Calculated properties

[r2SCAN] As3Cd3La (space group Ama2): V/N = 26.4 Å³ per atom
[r2SCAN] Al4Cu2Fe (space group I4/mmm): V/N = 14.0 Å³ per atom
[HSEsol] Cu8Mg4Ge4Te15Se (space group Cm): V/N = 27.3 Å³ per atom
[HSE06] Mg2ZnSeS2 (space group Cmc21): V/N = 22.9 Å³ per atom
[r2SCAN] IrO12S4Zn15 (space group Cm): V/N = 13.6 Å³ per atom
[r2SCAN] Sr2LaTa3O11 (space group Immm): V/N = 14.3 Å³ per atom [experiment: volume = 13.71 Å³/atom (diffraction)]
[r²SCAN+U] Ba16FeMo8O48Sc7 (space group Fmmm): V/N = 13.8 Å³ per atom
[HSEsol] Cd8Mg8SSe7Te8 (space group P1): V/N = 29.7 Å³ per atom